DFT results

Calculations on tetragonal Ni3Pt2Mn (space group P4/mmm) with PBEsol yield a volume of 12.5 Å³ per atom. Experimentally, MgI2 (P-3m1) has a volume of 34.18 Å³/atom (150 K, diffraction). With CHGNet 0.3.0+D3(BJ) (machine-learned potential), we obtain for CdI2-type MgI2 (space group P-3m1) a volume of 33.2 Å³ per atom. With PBE, we obtain for monoclinic Hf2TiN3 (space group C2/m) (under uniaxial strain of +2.4% in the [001] direction) an a-axis length of 13.72 Å, a unit cell dimension b of 3.136 Å, a cell parameter along the c axis of 6.443 Å, a volumetric mass density of 11.00 g/cm³, a mean nearest-neighbour (NN) spacing of 2.192 Å and a minimum first-shell coordination distance d_min of Hf of 2.188 Å. Calculations on monoclinic Zn2V2O7 (space group C2/m) (cell parameters taken from Zn2P2O7) with HSE03 yield a calculated minimum vertical band gap of 3.573 eV. Calculations on tetragonal ThFe4Al8 (space group I4/mmm) with MACE-MPA-0 (machine-learned potential) yield a lowest zone-center optical phonon frequency (negative if imaginary) of 96.91 cm-1. With SevenNet-l3i5 (machine-learned potential), we obtain for monoclinic GaAlN2 (space group Cm) (Cm-ordered, unlike-pair fraction 44%) a formation energy from the elements of -0.98 eV/atom. With PBE, we obtain for tetragonal CaSnO2 (space group P4mm) a me* of 0.37 m_0. With PBEsol, we obtain for RuAl2 (space group I4/mmm) (-0.5% biaxial strain in the (001) plane) (remark: without LO-TO splitting) a maximum zone-center phonon frequency (no LO-TO splitting) of 451 cm-1. With PBEsol, we obtain for Ba3ZrTi2O9 (space group Pmm2) a volume of 13.5 Å³ per atom. With PBEsol, we obtain for Sr3Zr3In2N2 (space group P-4m2) a DOS within ~0.2 eV of EF of 0.572 states/eV per atom. Calculations on rhombohedral Sr3LaSi8 (space group R32) with r2SCAN yield a DOS within ~0.4 eV of EF of 0.329 states/eV per atom. With PBEsol, we obtain for orthorhombic WPN3 (space group Amm2) (-1% isotropic strain within the (010) plane) a largest W–ligand distance in the first coordination shell of 2.010 Å and a (010) out-of-plane strain of 0.823 %. Calculations on rhombohedral Fe3In2 (space group R-3m) (+1% isotropic strain within the (0001) plane) with PET-OMat-S (machine-learned potential) yield a volume of 16.3 Å³ per atom. With revPBE, we obtain for antiperovskite Fe3GaN (space group Pm-3m) (spins alternating (111) planes) a largest on-site spin moment of 1.748 μ_B. With PBEsol, we obtain for Ni4Sn3Si (space group Pm) (-1.5% biaxial strain in the (010) plane) a DOS within ~0.2 eV of EF of 0.304 states/eV per atom, a total energy per atom referenced to zero strain of 2.446 meV per atom and an average in-plane normal stress (+ tensile, − compressive) of -1.187 GPa. Calculations on trigonal Cr3ZrCN3 (space group P3m1) with PBEsol yield a formation energy from the elements of -0.51 eV/atom. Calculations on monoclinic LiAuO2 (space group C2/c) with PBE+D4 yield a volume of 13.0 Å³ per atom. Measurements on Al0.5Ga0.5Sb (alloy, F-43m) find a Knoop hardness of 335 kgf/mm² (polycrystal). With MACE-MPA-0 (machine-learned potential), we obtain for trigonal GaAlSb2 (space group P3m1) an elastic modulus C44 of 22.83 GPa, a Poisson's ratio (Voigt–Reuss–Hill average) of 0.284, a Vickers hardness predicted by an empirical model of 3.881 GPa, a longitudinal wave velocity of the polycrystalline aggregate of 4.246 km/s, a transverse acoustic velocity vT in polycrystalline form of 2.331 km/s and an elastic-constant Debye temperature TD of 249.4 K. Calculations on tetragonal Zn7S5Se2 (space group I-4m2) with PET-OMAD-S+D3(BJ) (machine-learned potential) yield a volume of 19.5 Å³ per atom. Calculations on YSc2InN4 (space group R3m) (+1.5% biaxial strain in the (0001) plane) with PBE yield a me* of 0.44 m_0. With PBE, we obtain for tetragonal GaAl3Sb4 (space group P-4m2) a calculated electronic band gap of 0.89 eV. Calculations on orthorhombic Al2SiO5 (space group Cmcm) with r2SCAN yield an energy per atom referenced to the P-1 structure of 109.8 meV per atom. With MEAM (force field), we obtain for rhombohedral CuZr (space group R-3m) an energy per atom referenced to the Cm structure of 256.9 meV per atom. Calculations on Mg2PtPd (space group Fm-3m) with r2SCAN yield an a-axis length of 6.284 Å, a volumetric mass density of 9.370 g/cm³, a mean nearest-neighbour (NN) spacing of 2.721 Å, a minimum first-shell coordination distance d_min of Pt of 2.721 Å and a largest Pt–ligand distance in the first coordination shell of 2.721 Å. Calculations on Si3Sb4 (space group P63/m) with PBE yield a DOS within ~0.4 eV of EF of 0.330 states/eV per atom. Calculations on rhombohedral SnSiGe2 (space group R3m) (+0.8% isotropic strain within the (0001) plane) with GFN1-xTB (tight binding) yield a volume of 25.8 Å³ per atom. Calculations on a sheet of MnClI with HSE06 (remark: not the ground state; doubtful) yield an ionization energy of 6.12 eV. Calculations on monoclinic WMo3O12 (space group Pm) (sheared by +0.75% between the [010] and [100] axes) with rev-vdW-DF2 yield a mean nearest-neighbour (NN) spacing of 1.778 Å, a minimum first-shell coordination distance d_min of Mo of 1.680 Å and a largest Mo–ligand distance in the first coordination shell of 2.130 Å. With PET-OMat-S (machine-learned potential), we obtain for monoclinic TaNbP2 (space group C2) a volume of 16.0 Å³ per atom. With PBEsol, we obtain for BaSrZr2O6 (space group P4/mmm) (-2% biaxial strain in the (001) plane) a (001) out-of-plane strain of 1.020 %. Calculations on orthorhombic RuCoPtNi (space group Pmm2) with PET-OMat-S (machine-learned potential) yield a bulk modulus K of 204 GPa. Calculations on T-La2CuO4 (space group I4/mmm) (+1.2% isotropic strain within the (110) plane) with PBEsol yield a (110) out-of-plane strain of -1.197 %.